DFT results

Compound	Symmetry	System	Method	Remark	Volume [Å³/atom]	measured
cubic PZO	-	-	PW91	-	14.6	PbZrO3 (Pbam): volume = 14.25 Å³/atom (300 K, diffraction)
ScAl₂N₃	P3̄m1	-	LDA	-	10.7	-
cubic perovskite SrNbO₃	Pm3̄m	-	PBE	-	13.4	SrNbO3 (Pnma): volume = 13.07 Å³/atom (diffraction)
ordered In₀.₂₅Ga₀.₇₅Se	P3m1	-	rVV10	-	26.8	-
Ti₂Fe₄SnC	P4/mmm	under an applied pressure of 2.5 GPa	SevenNet-l3i5 (machine-learned potential)	doubtful: it relaxed to a cell whose proportions differ from the given one's by over 8%	11.9	-
ordered Cd₀.₈₇₅Hg₀.₁₂₅S	Cm	-2% biaxial strain parallel to (010)	PBEsol	-	24.5	-
Ba2TiSnO6	Pmm2	-0.8% uniaxial strain along [001]	PET-OMAD-S (machine-learned potential)	-	13.4	-
AgInAsCl	P3m1	-	PBEsol	-	27.3	-
Fe3GaBi	R-3m	+0.8% biaxial strain in the (0001) plane	PET-OMat-S (machine-learned potential)	-	15.8	-
MoCu5	R-3c	-	PBE	-	12.7	-
HfTi2IrSi4	Pm	-1.2% biaxial strain in the (001) plane	r2SCAN	-	14.8	-
hexagonal gadolinia	P3̄m1	-	r2SCAN	-	14.2	Gd2O3 (Ia-3): volume = 15.70 Å³/atom (diffraction)
ordered Mg₀.₂Zn₀.₈O	R3m	-	PBE	-	12.4	-
Ga5AlAs6	C222	-	PBE	-	23.7	-
NaCl-type magnesium telluride	-	-	r2SCAN+D3(BJ)+SOC	-	25.8	MgTe (P63mc): volume = 33.00 Å³/atom (diffraction)
Li₂BiNbO₆	Amm2	-	AM05	-	15.4	-